Calculated properties

Task: estimate the DFT (r2SCAN) result for yttrium orthoaluminate (space group Imma, #74).
Answer: first-shell Al bond distance (max.) 1.909 angstrom

Task: estimate the DFT (r2SCAN) result for zinc blende ZnS (space group F-43m, #216) ((001) in-plane biaxial strain of -1%).
Answer: calculated lowest direct bandgap 2.747 eV
Experiment gives unstrained ZnS (sphalerite, F-43m) a band gap of 3.54 eV (298 K).

Task: estimate the DFT (r2SCAN) result for rock salt titanium carbide (space group Fm-3m, #225) (uniaxial [001] strain of +2%).
Answer: mean atomic volume 10.3 Å³/atom
Measurements on unstrained TiC (Fm-3m) find a volume of 10.13 Å³/atom (diffraction).

Task: estimate the PET-MAD-S 1.6+D3(BJ) (machine-learned potential) result for Ga4PAs2Sb (space group Cm, #8) (lattice parameters set to In4PAs2Sb values) (remark: without LO-TO splitting).
Answer: top zone-centre optical mode 270 cm^-1

Task: estimate the DFT (r2SCAN) result for TaNbRu2 (space group P4mm) (+1.5% biaxial strain in the (110) plane).
Answer: lattice strain Δd/d0 of the (110) planes -1.619 %

Q: What does revTPSS give for H2Cd2SiO5 (space group Imm2, #44) (remark: doubtful: it includes the strain energy of another functional's geometry)?
A: The formation energy per atom is -1.48 eV per atom.

Q: What does DFT (PBE) give for Ir2PtNiSi4 (space group Pm, #6) (uniaxial [001] strain of +1.5%)?
A: The mean atomic volume is 14.3 Å³/atom.

Task: estimate the DFT (r2SCAN) result for copper metasilicate (space group Imm2, #44).
Answer: theoretical density 5.390 g/cc, ⟨dNN⟩ 1.810 angstrom, a-axis length 2.711 angstrom, unit-cell edge length b 10.82 angstrom, cell length c 5.867 angstrom and Cu-site bond length averaged over the 4 nearest neighbours 2.003 angstrom

Q: What does r2SCAN+D3(BJ) give for cadmium chloride (space group R-3m, #166) ((0001) in-plane biaxial strain of -0.75%)?
A: The calculated lowest direct bandgap is 4.368 eV.
Experiment gives unstrained CdCl2 (R-3m) a band gap of 6.4 eV (single crystal, near-normal-incidence reflectance).

Q: What does rev-vdW-DF2 give for TiMoS4 (space group P-6m2)?
A: The mean atomic volume is 18.3 Å³/atom.

Task: estimate the PET-MAD-S 1.6 (machine-learned potential) result for Hg5S3Se2 (space group R3m) (remark: without LO-TO splitting).
Answer: top zone-centre optical mode 263 cm^-1

Q: What does RPBE give for CuSn4 (space group Ccce, #68) ((001) in-plane biaxial strain of -1%)?
A: The mean atomic volume is 25.6 Å³/atom.

Q: What does DFT (PBEsol) give for Na6PBi (space group R-3m, #166)?
A: The mean atomic volume is 24.2 Å³/atom.

Q: What does Stillinger-Weber (force field) give for CdZnSSe (space group P3m1, #156) ((0001) in-plane biaxial strain of -1.5%)?
A: The lowest zone-center optical phonon frequency (negative if imaginary) is 93.95 cm^-1.

Q: What does DFT (PBEsol) give for Ge4ScBi3Te10 (space group Pm)?
A: The hole effective mass (harmonic mean over directions) is 0.154 m₀.

Q: What does DFT (PBEsol) give for TaNbN2 (space group P-6m2) (P-6m2 order with 62% unlike pairs)?
A: The mean atomic volume is 10.6 Å³/atom.